Simulation summary

TiCu in #187 by BLYP (remark: doubtful: it includes the strain energy of another functional's geometry) → formation enthalpy 0.1 eV atom⁻¹; vs lab value: TiCu (P4/nmm): formation enthalpy -22.25 kJ/mol (calorimetry)
InGaAs2 in P3m1 by PBEsol → formation enthalpy -0.2 eV atom⁻¹
ZrGe in Cmcm by PBEsol (remark: doubtful: it includes the strain energy of another functional's geometry) → formation enthalpy -0.6 eV atom⁻¹
NaSbSeTe in R3m by r2SCAN (remark: doubtful: it includes the strain energy of another functional's geometry) → formation enthalpy -0.6 eV atom⁻¹
Ir3NiGe2Si2 in Pm by PBEsol → formation enthalpy -0.5 eV atom⁻¹
MoSSe in #156 by PW91 (remark: doubtful: it includes the strain energy of another functional's geometry) → formation enthalpy -0.8 eV atom⁻¹
TaNbSSe3 in P3m1 by PBE+D3(BJ) → formation enthalpy -0.9 eV atom⁻¹
Nb2CuAl in Pmmm by rev-vdW-DF2 → formation enthalpy -0.1 eV atom⁻¹
TaNb2N3 in P-6m2 by PET-OMat-S (machine-learned potential) → formation enthalpy -1.2 eV atom⁻¹
InGaAl2Sb4 in Pm by PBE → formation enthalpy -0.1 eV atom⁻¹
Mg₂GaAl₃O₈ in #8 by LDA (remark: doubtful: it includes the strain energy of another functional's geometry) → formation enthalpy -2.9 eV atom⁻¹
CuAu-ordered InGaP2 in P-4m2 by PBEsol → formation enthalpy -0.3 eV atom⁻¹
alpha-NaVO₃ by PBE+U → formation enthalpy -2.4 eV atom⁻¹; vs lab value: formation enthalpy -1145 kJ/mol (monoclinic, 298 K)
HfSi₃C₂Ge₂ in #156 by LDA → formation enthalpy 0.1 eV atom⁻¹
ZnO in #194 by r2SCAN+D3(BJ) → formation enthalpy -1.3 eV atom⁻¹; vs lab value: ZnO (P63mc): formation enthalpy -83.17 kcal/mol (powder, 298 K, inactive, BET 0.5 m2/g)
zircon-type LuPO₄ in #141 by SevenNet-l3i5 (machine-learned potential) → formation enthalpy -3.1 eV atom⁻¹; vs lab value: formation enthalpy -1956 kJ/mol, or -3.378 eV/atom (powder, 298.15 K, oxide-melt solution calorimetry)
HfV₃Nb₂N₆ in #156 by PBEsol → formation enthalpy -1.2 eV atom⁻¹
ordered AlAs₀.₂₅Sb₀.₇₅ in #38 by PBE (remark: doubtful: it includes the strain energy of another functional's geometry) → formation enthalpy -0.2 eV atom⁻¹
V3InN4 in Pm-3m by MACE-MPA-0 (machine-learned potential) (remark: not the ground state) → formation enthalpy -0.4 eV atom⁻¹
LaGa₅Al₂O₁₂ in #146 by MACE-MPA-0 (machine-learned potential) → formation enthalpy -2.4 eV atom⁻¹
In₂NBr in #187 by LDA → formation enthalpy -0.2 eV atom⁻¹
GeSb₂Te₄ in #119 by SevenNet-l3i5 (machine-learned potential) → formation enthalpy 0.0 eV atom⁻¹; vs lab value: GeSb2Te4 (layered tetradymite-like, R-3m): formation enthalpy -79.14 kJ/mol (298 K, silver-saturated, extrapolated from 455-505 K, EMF of galvanic cells)
ZrSi₄Ge₅ in #44 by PBEsol → formation enthalpy 0.2 eV atom⁻¹
15R-ZnS by r2SCAN → formation enthalpy -1.0 eV atom⁻¹; vs lab value: ZnS (phase not stated): formation enthalpy -201 kJ/mol (298 K)